NaBiTi2O6 (C2/c) by MACE-MPA-0 (machine-learned potential) => E_f -2.58 eV/atom
ZnAuAlTe4 (I-4) by LDA (remark: doubtful: it includes the strain energy of another functional's geometry) => E_f -0.13 eV/atom
InBr (Cmcm) by r²SCAN (remark: without LO-TO splitting) => highest phonon wavenumber at q = 0 (without LO–TO splitting) 96 cm⁻¹
cubic perovskite LaCuO3 by SevenNet-l3i5 (machine-learned potential) => average volume per atom 11.6 A^3/atom; vs expt.: LaCuO3 (P4/mmm): volume 11.59 Å³/atom (diffraction)
TaCu3 (P-6m2) by PBEsol => E_f 0.19 eV/atom
A15 Nb3Ge by PBEsol (remark: doubtful: the average over energy may be far from the value at the Fermi level itself, and can even change the other way) => average DOS within approximately ±0.2 eV of the Fermi level 1.408 states/eV per atom
Li2TiI6 (P-31m) by HSE06+D3 => average volume per atom 33.5 A^3/atom
Mn2NiMoO6 (R3) by r²SCAN (remark: doubtful) => E_f -1.85 eV/atom
SrHg5Bi4 (P-3m1) by vdW-DF-cx => average DOS within approximately ±0.2 eV of the Fermi level 0.342 states/eV per atom
Pb4GeSe3Te2 (R-3m) by PBE0 => calculated electronic band gap 1.22 eV
TaNiCo4 (F-43m) by optB88-vdW => net magnetization 0.63 μ_B/atom
ZrPtSe3Te (Cm), under 1 GPa pressure by LDA => calculated electronic band gap 0.00 eV
PdAl3Bi3 (I4mm) by PET-MAD-S 1.6 (machine-learned potential) (remark: without LO-TO splitting) => highest phonon wavenumber at q = 0 (without LO–TO splitting) 315 cm⁻¹
RbAgCu2H4 (F-43m) by PET-OMat-S (machine-learned potential) (remark: without LO-TO splitting) => highest phonon wavenumber at q = 0 (without LO–TO splitting) 1908 cm⁻¹
Nb2Co4Al3 (P-3m1) by r²SCAN+rVV10 => average volume per atom 13.3 A^3/atom
CoNi6Ga (P4/mmm) by r²SCAN => average volume per atom 10.9 A^3/atom
C22H12S4 (P-1), at 4 GPa by PET-MAD-S 1.6+D3(BJ) (machine-learned potential) => average volume per atom 9.1 A^3/atom; vs expt.: C22H12S4 (P-1) at ambient pressure: volume 10.92 Å³/atom (93 K, diffraction)
MgCdCo2Ni2In2 (P-4m2), under 2 GPa pressure by MS-PBEl => net magnetization 0.34 μ_B/atom
CoAu2In2 (P3m1) by PET-OMat-S (machine-learned potential) => c44 32.89 GPa, Poisson's ratio from the Hill-averaged bulk and shear moduli 0.381, aggregate compressional wave velocity V_P 3.152 km s⁻¹, polycrystalline shear wave velocity 1.384 km s⁻¹, θ_D from the mean sound velocity 172.4 K
Cu2SnTe3 (Cmc2_1), +2% biaxial strain parallel to (001), zero out-of-plane strain by r²SCAN => average DOS within approximately ±0.4 eV of the Fermi level 0.281 states/eV per atom, E(ε) − E(0) 7.864 meV/atom, average in-plane stress (tensile positive) 2.204 GPa
InSc4N5 (I4/m) by optB88-vdW => calculated electronic band gap 1.01 eV
NaZnP (P-6m2) by BEEF-vdW (remark: doubtful) => average electron effective mass 0.11 m0
ScNb2O6 (P-1) by r²SCAN => average volume per atom 11.9 A^3/atom
La8W2Te4SeS (C2/m) by r²SCAN => calculated electronic band gap 0.00 eV